{"formula": "MgHg2Zn2S5", "sg": "Imm2", "xc": "LDA", "remark": "doubtful: it includes the strain energy of another functional's geometry", "formation enthalpy [eV/atom]": -0.76}
{"formula": "α-WB", "sg": "I41/amd", "xc": "r2SCAN", "cell length a [angstrom]": 3.132, "lattice parameter c [angstrom]": 16.91, "crystal density [g/cm^3]": 15.59, "mean distance to the closest neighbouring atom [angstrom]": 2.104, "minimum distance from B to its nearest neighbors [angstrom]": 1.889, "maximum first-shell B–neighbour separation r_max [angstrom]": 1.889, "lab value": "a = 3.1, c = 17 Å (tetragonal), density 15.744 g/cm³ (α)"}
{"formula": "Ga1 Ge1 Ta3 V3", "sg": "R3", "case": "at 10 GPa", "xc": "PET-MAD-S 1.6 (machine-learned potential)", "volume per atom [Å³/atom]": 14.5}
{"formula": "Bi1 O6 Pb2 V1", "sg": "Amm2", "xc": "SevenNet-0 (machine-learned potential)", "volume per atom [Å³/atom]": 18.0, "lab value": "Bi1 O6 Pb2 V1 (Pc): volume 16.36 Å³/atom (diffraction)"}
{"formula": "Al3 As1 P1 Sb1", "sg": "Imm2", "xc": "GW (G₀W₀@PBEsol)", "calculated bandgap energy [eV]": 1.65}
{"formula": "La1 O6 Sr1 Tl1 W1", "sg": "F-43m", "xc": "PBE", "lowest zone-centre optic mode frequency (negative when imaginary) [cm⁻¹]": -160.6, "average electronic part of the relative permittivity": 5.375, "direction-averaged n(0)": 2.318, "extraordinary minus ordinary refractive index": 0.000}
{"formula": "ordered AlP0.25As0.75", "sg": "Amm2", "xc": "PBE0", "remark": "doubtful: it includes the strain energy of another functional's geometry", "total-energy difference E − E(ordered I-42m) [meV per atom]": 2.748}
{"formula": "H4 V1 Zr1", "sg": "R-3m", "xc": "MACE-MPA-0 (machine-learned potential)", "lowest zone-centre optic mode frequency (negative when imaginary) [cm⁻¹]": 130.3}
{"formula": "Al3P2As", "sg": "Cm", "xc": "LDA", "calculated minimum direct band gap [eV]": 1.900}
{"formula": "α-NaAlO2", "sg": "R-3m", "case": "+1% uniaxial strain along [1-100], other dimensions held", "xc": "PBEsol", "remark": "doubtful", "mh* (harmonic average over directions) [mₑ]": 2.192}
{"formula": "As1 Ga2 In2 P3", "sg": "Pmm2", "case": "-2% uniaxial strain along [100]", "xc": "LDA", "calculated bandgap energy [eV]": 0.41}
{"formula": "Cr2 Ni2 O7", "sg": "C2/m", "xc": "PBE+U", "volume per atom [Å³/atom]": 12.0}